K4B10O15(OH)4 (C2/c): theory against experiment

### Volume
| source | value | notes |
|---|---|---|
| r2SCAN | 11 Å³/atom | calculated |
| expt. | 11.06 Å³/atom | 293 K, diffraction |